First-principles data

YLuSe₂F₂ [R3̄m] (under biaxial strain of +0.8% in the (0001) plane) was studied in r2SCAN+D3(BJ), where its CBM effective mass equals 0.52 m_e.
Pb₂ZnS₂Te [I4mm] was studied in LDA, where its electronic DOS in a window of about ±0.2 eV centered on the Fermi energy equals 0.200 states/eV per atom.
Within PBE, Co₂Pd₄Ge₂Si [Pm] is found to have an electronic DOS in a window of about ±0.2 eV centered on the Fermi energy of 0.588 states/eV per atom, a near-E_F spin polarization of -48.57 % and a highest spin moment of any atom of 1.186 μB.
Experimentally, Na2Te (Fm-3m) has a volume of 32.42 Å³/atom (diffraction). antifluorite sodium telluride was studied in LDA, where its volume per atom equals 30.0 A^3/atom.
VTiNbO₆ [Cm] ((001) plane strained biaxially by +3%, remaining dimensions unchanged) was studied in PBE, where its average nearest-neighbor distance equals 1.948 angstrom, its shortest O–X distance (X in the first shell) equals 1.853 angstrom and its largest O–ligand distance in the first coordination shell equals 2.249 angstrom.
Within PBEsol, CdSbAlS₄ [I4̄] (P = 4.5 GPa) is found to have a relative volume change of -12.05 %.
lithium bismuthate (LiBiO₃) [R3̄c] was studied in SevenNet-0+D3(BJ) (machine-learned potential), where its volume per atom equals 12.3 A^3/atom.
Within PBE, Sm₃Ni₂Hg₂ [Pnma] is found to have a formation energy per atom of -0.34 eV atom⁻¹.
Experimentally, unstrained Ta2C (P-3m1) has a band gap of 0 eV (a metal, no gap). alpha-tantalum hemicarbide (under biaxial strain of +2% in the (0001) plane) was studied in PW91, where its calculated energy gap equals 0.00 eV.
In experiments on AlN (F-43m), the highest zone-centre phonon is 646 cm⁻¹ (film, infrared spectroscopic ellipsometry). 2H-aluminum nitride was studied in LDA (remark: without LO-TO splitting), where its highest phonon wavenumber at q = 0 (without LO–TO splitting) equals 730 1/cm.
Within PET-OMat-S (machine-learned potential), VPtNi [Imm2] is found to have a formation energy per atom of -0.43 eV atom⁻¹.
MoPb₂ [P6₂22] was studied in LDA, where its formation energy per atom equals 0.64 eV atom⁻¹.
Within MS2, ordered Ga₀.₅Al₀.₅Sb [Pmc2₁] (remark: doubtful) is found to have a CBM effective mass of 0.16 m_e.
In5P3As2 [Cm] (-1.5% uniaxial strain along [001], other dimensions held) was studied in PBE, where its energy difference ΔE with respect to the unstrained lattice equals 2.032 meV atom⁻¹ and its σ (uniaxial, tension positive) equals -1.599 GPa.
As measured, GaN (P63mc) has a bulk modulus of 207 GPa (wurtzite, single crystal, X-ray diffraction). wurtzite GaN [P63mc] was studied in GFN1-xTB (tight binding), where its bulk modulus equals 97 GPa.
titanium monosilicide (TiSi) [Cmcm] was studied in revTPSS, where its electronic DOS in a window of about ±0.4 eV centered on the Fermi energy equals 0.571 states/eV per atom.
Within PBEsol, TiBiSc₂O₆ [R3] (remark: doubtful: the gap is so narrow that the bands may be crossed or inverted) is found to have a calculated energy gap of 0.05 eV.
TlAuBi₂ [P4/mmm] was studied in PBEsol (remark: doubtful: the k-mesh, or the interpolation on it, may be too coarse), where its electronic DOS in a window of about ±0.2 eV centered on the Fermi energy equals 0.540 states/eV per atom and its average electron speed at the Fermi level equals 7.969 10⁵ m/s.
Sc₂GaN₃ [P3̄m1] was studied in PBE, where its G_H equals 103.7 GPa, its isotropic Young's modulus in the Voigt–Reuss–Hill (VRH) scheme equals 265.3 GPa, its elastic tensor component C11 equals 392.3 GPa, its elastic tensor component C12 equals 123.1 GPa and its elastic tensor component C13 equals 89.52 GPa.
TaSiC₂ [P4̄m2] was studied in SevenNet-l3i5 (machine-learned potential), where its elastic tensor component C44 equals 36.30 GPa.
CaPbNb₂O₆ [Amm2] (-4.5% axial strain in the [100] direction) was studied in PBEsol, where its volume per atom equals 12.5 A^3/atom.
Within PBE, TiAg [P4/nmm] is found to have a DOS(E_F) of 0.587 states/eV per atom and an average electron speed at the Fermi level of 3.872 10⁵ m/s.
A free-standing 2D crystal of titanium diselenide (TiSe₂) was studied in PBEsol, where its electronic DOS in a window of about ±0.2 eV centered on the Fermi energy equals 0.309 states/eV per atom.
Within revTPSS, BaSrNI [R3m] is found to have a CBM effective mass of 0.55 m_e.
ordered AlAs₀.₅Sb₀.₅ [R3m] (under biaxial strain of -0.5% in the (0001) plane) was studied in PBEsol, where its cell length a equals 4.168 angstrom, its unit-cell edge length c equals 20.63 angstrom, its calculated density equals 4.024 g/cc, its average nearest-neighbor distance equals 2.514 angstrom, its shortest Al–X distance (X in the first shell) equals 2.465 angstrom and its largest Al–ligand distance in the first coordination shell equals 2.661 angstrom.
Within PBE, CrNbCN [R3m] is found to have a formation energy per atom of -0.51 eV atom⁻¹.
A sheet of ZnO was studied in HSE06, where its VBM depth below vacuum equals 4.91 eV.
InFeO₂ [Fddd] was studied in PBE+U, where its volume per atom equals 12.8 A^3/atom.
Within PET-OMat-S (machine-learned potential), TaW2Ge3Si3 [I4mm] is found to have a volume per atom of 14.9 A^3/atom.
ordered Hf₀.₅Zr₀.₅S₂ [P2/m] ((100) plane strained biaxially by +2%, remaining dimensions unchanged) was studied in PBEsol (remark: doubtful), where its CBM effective mass equals 0.63 m_e.
IrMnSb [F-43m] (on the lattice of NiMnSb) was studied in PBEsol, where its Θ_D (elastic) equals 252.8 K.
A free-standing 2D crystal of BiGe₂SbS₅ (+2.25% in-plane biaxial strain) was studied in PBEsol (remark: doubtful), where its electron affinity (EA) equals 5.34 eV.